Formula & Symmetry & System & measured & Theory & Remark & Result \\
\hline
HfZr$_3$Nb$_2$V$_2$N$_8$ & P1 & - & - & SOGGA & - & density of states N(E) averaged over approximately E$_F$ ± 0.4 eV 0.328 states/eV per atom; E$_{mix}$ (ref. Hf$_2$NbVN$_4$ and Zr$_2$NbVN$_4$, both Cm) 1.241 meV/atom \\
Ta6W5Ru & Immm & (001) surface, 6.8 Å film & - & DFT-HSE06 & - & density of states N(E) averaged over approximately E$_F$ ± 0.2 eV 0.776 states/eV per atom \\
intermetallic Nb$_6$WIr & Amm2 & Sn dopant on a Nb site (SnNb) (site 2 of 4), 8.33% Sn & - & DFT-PBEsol & - & density of states N(E) averaged over approximately E$_F$ ± 0.4 eV 0.756 states/eV per atom \\
Mg$_2$CdZnS$_4$ (magnesium cadmium zinc sulfide) & Cm & - & - & DFT-r2SCAN & - & formation enthalpy -1.26 eV atom⁻¹ \\
intermetallic Ta$_{15}$Ru & Pm-3m & neutral Ru antisite on the Ta site (RuTa) (site 4 of 4), 32-atom cell, Ru-rich & - & DFT-HSE06 & doubtful: it includes the strain energy of another functional's geometry & formation energy -1.29 eV \\
Pb$_2$SO$_5$ & C2/m & - & - & DFT-HSE06 & - & harmonic mean of the directional hole effective masses 1.564 m₀ \\
ZrCoC (zirconium cobalt carbide) & P-62m & (10-10) face, 20.6 Å film & - & HSE12s & - & computed energy band gap 0.00 eV \\
Sc$_3$In$_3$Ga$_2$N$_8$ (scandium indium gallium nitride) & Cm & neutral In vacancy (VIn) (site 2 of 3), 48-atom cell & - & DFT-PBEsol & doubtful: the moment doesn't fit the electron count, so bands are partly filled on this k-mesh & M$_{tot}$ per cell 1.12 μ_B; maximum site-projected spin moment 0.188 μ_B \\
CuNiO$_2$ (copper nickel oxide) & C2/m & (100) face, 12.1 Å film & - & HSE12s & doubtful: this k-mesh is coarse for a metal & valence band maximum below the vacuum level 6.14 eV \\
TiSn3S4Te4 & C2/m & - & - & r2SCAN+SOC & - & density of states N(E) averaged over approximately E$_F$ ± 0.4 eV 0.332 states/eV per atom \\
Nb2Mo3 & R-3m & (0001) surface, 9.2 Å film & - & HSEsol & - & density of states N(E) averaged over approximately E$_F$ ± 0.2 eV 0.843 states/eV per atom \\
SnTeS$_4$ & Pmn2$_1$ & 2D sheet, 1 layer & - & TASK & - & valence band maximum below the vacuum level 6.14 eV \\
Ge$_2$Te$_3$ & - & 2D sheet & - & DFT-PBEsol & - & density of states N(E) averaged over approximately E$_F$ ± 0.4 eV 0.443 states/eV per atom \\
CaTiF$_6$ (calcium titanium fluoride) & C2/m & (100) face, 8.2 Å film & - & r2SCAN+rVV10 & - & valence band maximum below the vacuum level 10.01 eV \\
MnGaB (manganese gallium boride) & Cmmm & (100) face, 8.4 Å film & - & HISS & - & magnetic moment per atom 0.94 μB per atom \\
intermetallic Ir$_4$CuAl$_5$ & P4/mmm & Fe dopant on a Cu site (FeCu), 1 in 4 & - & DFT-r2SCAN & doubtful & energy of substitution -0.22 eV \\
intermetallic Mg$_6$AuZn & I4/mmm & (100) face, 6.8 Å film & - & DFT-PBEsol & - & density of states N(E) averaged over approximately E$_F$ ± 0.2 eV 0.404 states/eV per atom \\
intermetallic SrMgAu$_2$Ga$_2$ & P-3m1 & Sn dopant on a Mg site (SnMg), 1 in 9 & - & N12 & doubtful: it includes the strain energy of another functional's geometry & energy of substitution 0.68 eV \\
intermetallic Ti$_6$CrGa$_5$ & Immm & (001) face, 6.0 Å film & - & DFT-r2SCAN & doubtful & vacuum work function 4.14 eV \\
Zr2Nb & P4/nmm & (100) surface, 8.3 Å film & - & WC & - & vacuum work function 3.38 eV \\
Ba2MgF6 & P-3m1 & (10-10) surface, 14.9 Å film & - & HSE12+SOC & - & computed minimum direct energy gap 7.287 eV \\
Hf$_3$SSe$_3$Te$_2$ & Cm & - & - & r2SCAN+D3(BJ) & - & avg. distance from Hf to its 6 NNs 2.713 angstrom \\
intermetallic Cr$_5$Fe$_3$ & Cmmm & - & - & DFT-PBEsol & without LO-TO splitting & highest-frequency Γ mode without LO–TO splitting 349 cm⁻¹ \\
n = 2 Ruddlesden–Popper Sr$_3$Ti$_2$O$_7$ & - & Au dopant on a Ti site (AuTi), 1 in 8 & - & DFT-r2SCAN & doubtful & energy of substitution 11.43 eV \\
Ta$_2$Nb$_2$C$_3$ (tantalum niobium carbide) & - & (11-20) surface slab, about 8 Å thick (on the ordered crystal's own axes) & - & DFT-r2SCAN & - & density of states N(E) averaged over approximately E$_F$ ± 0.2 eV 0.528 states/eV per atom \\
Y$_4$Ge$_7$ (yttrium germanide) & P2$_1$ & neutral Ge vacancy (VGe) (site 3 of 4), 44-atom cell & - & DFT-HSE06 & - & computed energy separation between the highest filled and lowest empty states 0.000 eV \\
Cu4Zn2Sn2CSe7 & P1 & close pair & - & mBEEF & doubtful: it includes the strain energy of another functional's geometry & pair binding energy (negative = bound) 0.078 eV \\
HBiSe$_2$O$_6$ & Cc & 2D sheet, 3 layers & - & r2SCAN+D3(BJ) & - & electron effective mass m* 0.98 m₀ \\
Ag2CdSiS4 & Pmn21 & Tl substituting for Cd, 1 in 4 & undoped Ag2CdSiS4 (Pmn21): band gap = 2.56 eV (powder, diffuse reflectance) & M08-HX & doubtful & computed largest spacing between adjacent energy levels near the Fermi level 2.641 eV \\
intermetallic MnAl & - & (100) surface slab, about 8 Å thick (on the ordered crystal's own axes) & - & DFT-HSE06 & - & computed energy band gap 0.00 eV \\
Yb$_2$SnGe$_2$ (ytterbium tin germanide) & P4/mbm & neutral Ge antisite on the Sn site (GeSn), 30-atom cell, from the pure elements & - & DFT-HSE06 & doubtful: it includes the strain energy of another functional's geometry & formation energy 0.36 eV \\
TlHfS2F & P21/m & (010) surface, 12.7 Å film & - & TM & doubtful: it includes the strain energy of another functional's geometry & surface energy σ 0.59 J/m² \\